We ran PBE0@PBE on wolframite-type MgWO4 (#13) and found that its calculated widest gap near the Fermi level is 5.855 eV and its calculated gap between filled and empty levels is 5.855 eV. In experiments on it, the band gap is 4.06 eV (wolframite, direct, optical absorption). When Pb5SnS3Se3 (#156) is calculated with DFT-HSE06, the calculated widest gap near the Fermi level is 0.604 eV and the calculated gap between filled and empty levels is 0.604 eV. We ran CAM-B3LYP on a neutral Br-site vacancy (3-fold site) in Rb2PoBr6 (#87) (36-atom supercell) (remark: doubtful) and found that its calculated widest gap near the Fermi level is 4.381 eV. We ran N12-SX on palmierite-type Sr3V2O8 and found that its calculated widest gap near the Fermi level is 5.438 eV and its calculated gap between filled and empty levels is 5.438 eV. Experimentally, it has a band gap of 3.45 eV (powder, 295 K, UV-visible diffuse reflectance).